DFT results

At the PET-OMat-S (machine-learned potential) level, Co5Pd3Si2Ge2 in Pmm2 shows a volume of 12.6 Å³ per atom.

Experiment gives unstrained VN (Fm-3m) a volume of 8.82 Å³/atom (293 K, diffraction). According to PET-MAD-S 1.6 (machine-learned potential), VN in P63mc, no. 186 (+1.5% equibiaxial strain in (0001)) has a volume of 10.8 Å³ per atom.

At the PET-MAD-S 1.6 (machine-learned potential) level, HfZr4V2N7 in Cm (-2% biaxial strain in the (001) plane) shows a volume of 10.9 Å³ per atom.

According to DFT-PBE, ZnCd2MgSe4 in I-4, no. 82 has a volume of 27.4 Å³ per atom.

In the lab, HgPSe3 (C2/c) shows a volume of 25.06 Å³/atom (diffraction). According to PBE+D3(BJ), HgPSe3 in C2/m, no. 12 has a volume of 25.1 Å³ per atom.

Measurements on GaF3 (R-3c) find a volume of 11.77 Å³/atom (293 K, diffraction). According to optB88-vdW, GaF3 in R-3c has a volume of 11.3 Å³ per atom.

Experimentally, AgCl (Fm-3m) has a volume of 21.33 Å³/atom (diffraction). At the r2SCAN+D3(BJ) level, rock-salt AgCl in Fm-3m shows a volume of 20.8 Å³ per atom.

According to SevenNet-0 (machine-learned potential), AgNa2I3 in P-3m1, no. 164 (+0.8% equibiaxial strain in (0001)) has a volume of 33.0 Å³ per atom.